DFT results

## monoclinic TeSe5 (C2, #5), biaxial ε∥ = +1.5%, (010) plane
PBEsol results
maximum first-shell Se–neighbour separation r_max: 2.672 angstrom
strain perpendicular to the (010) plane: -1.433 %

## WMo (Cmmm)
PET-OMat-S (machine-learned potential) results
average volume per atom: 16.0 Å3/atom

## triclinic SiO2 (P1, #1), (001) biaxial strain, ε∥ = +2%, ε⊥ = 0
PET-MAD-S 1.6 (machine-learned potential) results
strain energy: 6.208 meV/atom
mean in-plane normal stress in the tension-positive convention: 2.890 GPa

## trigonal Zn2CaSb2 (P-3m1, #164), at a pressure of 1 GPa
PET-OMAD-S (machine-learned potential) results
average volume per atom: 24.2 Å3/atom
measured: Zn2CaSb2 (P-3m1) at ambient pressure: volume = 25.50 Å³/atom (diffraction)

## tetragonal GaScLa2O6 (P4/mmm, #123)
r2SCAN results
electron effective mass m*: 0.62 m₀

## tetragonal ScYN2 (P4/mmm, #123), +1.6% strain along the [110] axis, no transverse cell relaxation
PET-MAD-S 1.6 (machine-learned potential) results
strain energy: 3.354 meV/atom
σ_uniaxial (tensile > 0): 4.935 GPa

## hexagonal ZnNaCO3F (P-6m2, #187), at a pressure of 4 GPa
MACE-MPA-0+D3(BJ) (machine-learned potential) results
average volume per atom: 11.1 Å3/atom

## orthorhombic Nb6AsP5 (Imm2, #44), uniaxial strain ε = +2.4% along [010]
PBEsol results
cell parameter a: 3.315 angstrom
lattice parameter b: 10.24 angstrom
length of lattice vector c: 11.27 angstrom
theoretical density: 6.837 g/cm³
mean nearest-neighbour (NN) spacing: 2.523 angstrom
smallest first-neighbour distance of niobium: 2.494 angstrom

## trigonal MoTiC (P3m1, #156), biaxial ε∥ = +2.4%, (10-10) plane
r2SCAN results
remark: doubtful: the cells may differ in a second way, such as a distortion that only some of them made, so their differences needn't come from the stated change
average DOS within approximately ±0.2 eV of the Fermi level: 0.444 states/eV per atom
average Fermi velocity: 2.881 10⁵ m/s

## CuPt (P4/mmm), at 3 GPa
vdW-DF2 results
remark: doubtful
average DOS within approximately ±0.2 eV of the Fermi level: 0.820 states/eV per atom

## PbSb2O6 (R-3m), at 4.5 GPa
PBE results
electron effective mass m*: 2.48 m₀

## monoclinic TiO, (001) biaxial strain, ε∥ = +2%, ε⊥ = 0
r2SCAN results
remark: doubtful
average DOS within approximately ±0.2 eV of the Fermi level: 0.274 states/eV per atom

## P, sheet
PBE+D4 results
ionisation energy: 4.90 eV

## BiNaCl4, freestanding sheet
PW91 results
computed band gap: 2.81 eV

## orthorhombic perovskite TiBaO3
PBE results
softest optical mode frequency at q = 0 (negative if unstable): -61.63 cm^-1
ε∞ (isotropic average): 5.665
isotropically averaged refractive index n(λ → ∞): 2.380
measured: refractive index = 2.395 (orthorhombic, at 589 nm, least principal value); TiBaO3 (tetragonal perovskite, P4mm): electronic permittivity = 5.3 (single crystal, ellipsometry)

## CdTeMoO6 (P-421m), -4.5% biaxial strain in the (001) plane
rev-vdW-DF2 results
strain energy: 35.34 meV/atom
mean in-plane normal stress in the tension-positive convention: -9.257 GPa